1. Ba2CaIrO6 (Fm-3m), +2.4% uniaxial strain along [001]: PET-OMat-S (machine-learned potential) (remark: not the ground state) volume per atom 15.4 Å3/atom; vs experiment: unstrained Ba2CaIrO6 (Fm-3m): volume 14.63 Å³/atom (298 K, diffraction)
2. In2AsSb (P3m1, No. 156), uniaxial [0001] strain of +3%: PET-OMat-S (machine-learned potential) volume per atom 33.7 Å3/atom
3. Al16Co7Zr6 (Fm-3m, No. 225), uniaxial [001] strain of -1%: EAM (force field) volume per atom 16.3 Å3/atom
4. zinc blende FeN, +1% biaxial strain parallel to (001): PBE volume per atom 9.5 Å3/atom; vs experiment: unstrained FeN (F-43m): volume 9.99 Å³/atom (diffraction)
5. ZnCs2SeSO6 (R-3m, No. 166), +0.5% biaxial strain parallel to (0001): MACE-MPA-0 (machine-learned potential) volume per atom 18.4 Å3/atom
6. TaTiBa2O6 (P4/mmm, No. 123), +1.2% biaxial strain parallel to (100): PBEsol volume per atom 13.4 Å3/atom
7. NbTaY2O8 (C222, No. 21), external pressure of 1.5 GPa: PBE volume per atom 14.8 Å3/atom
8. MoWN2 (P-3m1, No. 164), -0.5% biaxial strain parallel to (0001): PBEsol volume per atom 9.9 Å3/atom
9. Co3Mo3Ta2 (Amm2, No. 38), external pressure of 10 GPa: PET-OMat-S (machine-learned potential) volume per atom 13.9 Å3/atom
10. low-temperature 2H-MnBaO3, uniaxial [0001] strain of +1%: PBEsol volume per atom 13.8 Å3/atom; vs experiment: unstrained MnBaO3 (P63cm): volume 13.46 Å³/atom (diffraction)
11. Ga2PAs (P3m1, No. 156): PBE volume per atom 22.2 Å3/atom
12. Ni2PdAu (I-4m2, No. 119): EAM (force field) volume per atom 13.6 Å3/atom
13. TeMoO6 (Pmm2, No. 25), external pressure of 6 GPa: PBE volume per atom 13.6 Å3/atom
14. Rb5Cd2As3 (I4/mmm): LDA volume per atom 30.6 Å3/atom
15. Ge3C (R3m, No. 160), external pressure of 12 GPa: PBE volume per atom 15.8 Å3/atom
16. MnNi2O4 (Fd-3m): PBE+U volume per atom 10.6 Å3/atom